Computed values

Task: estimate the PET-OMat-S+D3(BJ) (machine-learned potential) result for MgSe2Te2Zn3 (space group P3m1, #156) (2 GPa).
Answer: atomic volume 25.5 Å³/atom

Q: What does r²SCAN give for CuSr2Zn (space group R3m, #160)?
A: The atomic volume is 32.8 Å³/atom.

Task: estimate the r²SCAN result for AuTa (space group Pm-3m, #221) (m/n superlattice, m = 1, n = 1).
Answer: atomic volume 17.7 Å³/atom

Q: What does GGA-PBEsol give for Na2SnSrTe4 (space group I-42m, #121)?
A: The atomic volume is 31.0 Å³/atom.

Task: estimate the HSE result for CdMg5S6 (space group C2/m, #12).
Answer: atomic volume 18.0 Å³/atom

Q: What does PET-OMat-S (machine-learned potential) give for S2TeZn3 (space group I2_12_12_1, #24)?
A: The atomic volume is 20.8 Å³/atom.

Task: estimate the r²SCAN result for Ge3SSeSn3Te4 (space group Cm, #8).
Answer: atomic volume 28.9 Å³/atom

Task: estimate the r²SCAN result for ZnHgTe2 (space group P3m1) (+3% biaxial strain in the (11-20) plane).
Answer: atomic volume 33.1 Å³/atom

Task: estimate the rSCAN result for Li3Se4Ta (space group P-43m, #215).
Answer: atomic volume 31.1 Å³/atom

Task: estimate the rVV10 result for S2Se4Ti3 (space group P3m1, #156).
Answer: atomic volume 21.5 Å³/atom

Q: What does TPSS give for WN (space group P63mc)?
A: The atomic volume is 11.7 Å³/atom.
Experiment gives WN (P-6m2) a volume of 10.23 Å³/atom (diffraction).

Task: estimate the HSE06+D3(BJ) result for PSi (space group C2/m, #12) (+1.5% strain applied along the [010] axis).
Answer: atomic volume 19.2 Å³/atom
Experiment gives unstrained PSi (Cmc21) a volume of 20.64 Å³/atom (293 K, diffraction).